1. orthorhombic-I hafnium(IV) oxide, -0.8% (100) biaxial strain: DFT (PBEsol) a 5.169 angstrom, unit-cell parameter b 5.207 angstrom, unit-cell parameter c 9.987 angstrom, crystal density 10.40 g/cm3, average nearest-neighbor distance 2.072 angstrom, minimum distance from O to its nearest neighbors 2.031 angstrom [observed: HfO2 (Pbca): a = 5.06, b = 10.017, c = 5.228 Å (diffraction, on the paper's own axes); unstrained HfO2 (tetragonal, P42/nmc): density 10 g/cm³]